Simulation summary

rSCAN run on SnPb7S2Se6 (space group Pm) (remark: doubtful: it includes the strain energy of another functional's geometry) finished: formation enthalpy = -0.65 eV per atom
DFT-PBEsol run on rhombohedral BaTiO3, -1.5% biaxial strain in the (0001) plane finished: lattice strain perpendicular to the (0001) planes = 0.530 %
DFT-PBE run on CoNiF4 (space group Cmmm) finished: lowest q = 0 optical phonon frequency ν_opt (minus sign if imaginary) = 80.37 cm^-1
LAK run on AlB3N4 (space group R3m), at 4.5 GPa finished: hole conductivity effective mass (directional harmonic mean) = 0.883 m_0
DFT-PBEsol run on HfSn2S5Se, 2D form, -0.75% biaxial strain in its plane (remark: doubtful) finished: EA = 5.58 eV
GW (G₀W₀@LDA) run on MgBe2N2 (space group P-3m1) finished: calculated minimum direct band gap = 6.964 eV
DFT-PBE run on Pb4Al2TaNbO12 (space group I4/mmm) (remark: doubtful) finished: electron band mass = 0.44 m_0
DFT (LDA) run on Y6ScInN8 (space group C2/m) finished: calculated minimum direct band gap = 0.622 eV
DFT-PBEsol run on Li2Co3TaO8 (space group R-3m) finished: formation enthalpy = -1.81 eV per atom
DFT-PBE run on PbSnSeTe (space group P4/mmm), +3% biaxial strain in the (001) plane finished: elastic strain energy = 17.94 meV atom⁻¹, average in-plane normal stress (+ tensile, − compressive) = 2.873 GPa
DFT-PBEsol run on InP finished: V/N = 25.4 A^3/atom; vs measured: volume = 25.03 Å³/atom (diffraction)
PBE+U run on ErEu4Rh6Al18 (space group F-43m) finished: V/N = 19.9 A^3/atom
DFT-PBE run on W2Ta (space group I4/mmm) finished: density of states within about 0.2 eV of the Fermi energy = 0.388 states/eV per atom, average Fermi velocity = 8.106 10⁵ m/s
SCAN run on NbWMo (space group P3m1), -2% biaxial strain in the (0001) plane (remark: doubtful: the average over energy may be far from the value at the Fermi level itself, and can even change the other way) finished: density of states within about 0.2 eV of the Fermi energy = 0.465 states/eV per atom
PW91 run on B1 PbSe, -0.8% biaxial strain in the (001) plane finished: electron band mass = 0.12 m_0; vs measured: unstrained PbSe (Fm-3m): electron mass = 0.3 m_e (average weighted mass)
r2SCAN+SOC run on La2Zn17 (space group R-3m) finished: calculated bandgap energy = 0.00 eV